Computed values

cubic Li3 Sb1 Te4 in Pm-3m | DFT (PBEsol) | density: 5.324 g/cm³ | mean distance to the nearest neighbour: 2.942 Å | lattice constant a: 5.883 Å | mean distance from the Li site to its 6 nearest neighbours: 2.942 Å
hexagonal Bi1 Pb1 in P-6m2 | rSCAN | density of states within about 0.2 eV of the Fermi level: 0.551 states/eV per atom | mean Fermi velocity: 11.53 10⁵ m/s | energy relative to the Cmmm structure: 4.18 meV/atom
rhombohedral Co3 F3 O4 P1 in R3 | MACE-MPA-0 (machine-learned potential) (remark: doubtful: it relaxed to a cell whose proportions differ from the given one's by over 8%; without LO-TO splitting) | highest zone-center phonon frequency: 904 cm-1
tetragonal ordered Ba0.5Sr0.5HfO3 in P4/mmm, strained +4.5% in shear between [001] and [110] | DFT (PBE) | energy relative to the unstrained cell: 7.811 meV/atom | shear stress: 3.847 GPa
hexagonal Fe1 Se1 in P6_3mc | DFT (PBE) (remark: not the ground state) | net magnetic moment: 1.8 μB/atom
Ga-I, biaxial ε∥ = -1.5%, (001) plane | PET-OMAD-S (machine-learned potential) | lowest optical phonon at the zone centre (negative if imaginary): 81.93 cm⁻¹
hexagonal ordered Mg0.5Zn0.5 in P6_3/mmc, biaxial ε∥ = +1%, (0001) plane | DFT (PBEsol) | lattice constant a: 5.277 Å | lattice constant c: 8.778 Å | density: 4.221 g/cm³ | mean distance to the nearest neighbour: 2.755 Å | shortest distance from Mg to its first shell of neighbours: 2.702 Å | longest distance from Mg to its first shell of neighbours: 3.262 Å
tetragonal Ge4 Ni4 Pd3 Si1 in I4mm, biaxial ε∥ = +2%, (001) plane | r2SCAN meta-GGA | lattice constant a: 5.378 Å | lattice constant c: 11.66 Å | density: 8.595 g/cm³ | mean distance to the nearest neighbour: 2.412 Å | shortest distance from Pd to its first shell of neighbours: 2.389 Å | longest distance from Pd to its first shell of neighbours: 2.747 Å
ScZn4 in I4/mmm | PW91 | density of states at the Fermi level: 0.259 states/eV per atom
La2Pd3IrGa4 in P4mm | r2SCAN meta-GGA (remark: doubtful: it includes the strain energy of another functional's geometry) | formation energy: -0.9 eV/atom
BaSrMn2O6 in P-6m2, -2.4% uniaxial strain along [1-100] | rSCAN (remark: not the ground state) | net magnetic moment: 0.6 μB/atom
fluorite-type SrF2, biaxial ε∥ = +1%, (110) plane | DFT (PBEsol) | calculated band gap: 6.8 eV
Co2Si2O7 in C2/c | PBE+U | net magnetic moment: 0.0 μB/atom
trigonal B5 N8 Sb3 in P3m1 | r²SCAN+D3(BJ)+SOC | density of states within about 0.4 eV of the Fermi level: 0.082 states/eV per atom
trigonal ordered W0.5Mo0.5S1.75Se0.25 in P3m1 | GFN1-xTB (tight binding) | bulk modulus: 58 GPa
CsKMnF6 in Cmcm | r2SCAN meta-GGA | net magnetic moment: 0.3 μB/atom
orthorhombic Ir1 Nb1 Pt1 Ta5 in Pmm2, lattice fixed to that of NbMo5IrPt | r2SCAN meta-GGA | density of states within about 0.2 eV of the Fermi level: 0.635 states/eV per atom
TaMo3S8 in P-6m2, -0.5% biaxial strain in the (0001) plane | r²SCAN+D3(BJ) | volume: 18 Å³/atom
monoclinic ordered Mg0.125Zn0.875O in Cm | DFT (PBEsol) | hole mass (harmonic mean over directions): 0.525 m_e
orthorhombic ordered Ba0.5Sr0.5FCl in Imma, uniaxial [001] strain of +0.75% | PET-MAD-S 1.6 (machine-learned potential) | volume: 22 Å³/atom
trigonal Ag1 Cl6 Li5 in P-3m1 | PET-MAD-S 1.6 (machine-learned potential) | formation energy: -1.8 eV/atom
rhombohedral F1 N1 Sr2 in R-3m | optB88-vdW | mean electron effective mass: 0.33 m_e
orthorhombic Fe5 Ni5 Y2 in Amm2, biaxial ε∥ = +2%, (001) plane | DFT (PBE) | density of states within about 0.4 eV of the Fermi level: 0.989 states/eV per atom | spin polarisation near the Fermi level: -51.69 % | largest spin moment on one atom: 2.504 μB | mean in-plane stress, positive in tension: 4.252 GPa
wurtzite-derived MgGeN2 | PBE0@PBE | calculated smallest direct gap: 4.768 eV; vs measured: MgGeN2 (Pna21): band gap = 4.28 eV (film, optical transmittance)
tetragonal As1 Ta1 in I4_1md, biaxial ε∥ = +1%, (001) plane | DFT (PBEsol) | lowest optical phonon at the zone centre (negative if imaginary): 120.1 cm⁻¹
rhombohedral Fe6 Se5 Te1 in R32 | MACE-MPA-0 (machine-learned potential) (remark: doubtful: it relaxed to a cell whose proportions differ from the given one's by over 8%) | shear modulus (Hill average): 21.35 GPa | Young's modulus (Hill average): 55.91 GPa | Poisson's ratio (Hill average): 0.309 | longitudinal speed of sound in a polycrystal: 3.248 km/s | transverse speed of sound in a polycrystal: 1.706 km/s | elastic Debye temperature: 224.6 K
monoclinic As1 Au2 Bi1 O8 in C2, uniaxial [100] strain of +3% | DFT (PBE) | mean electron effective mass: 1.55 m_e
rutile WO2 in P4_2/mnm, biaxial ε∥ = -3%, (110) plane | DFT (PBEsol) | density of states within about 0.2 eV of the Fermi level: 0.207 states/eV per atom | mean in-plane stress, positive in tension: -28.79 GPa
rhombohedral Ca1 Li2 O6 Si2 in R-3 | DFT (PBE) | mean electron effective mass: 0.52 m_e
orthorhombic Au2 Ge1 S3 in Fdd2 | DFT (PBEsol) | calculated smallest direct gap: 0.770 eV
ScAg2Cd in Fm-3m | WC | volume: 18 Å³/atom
trigonal N2 Si1 Zn1 in P3m1 | GW (G₀W₀@PBE) | calculated band gap: 1.6 eV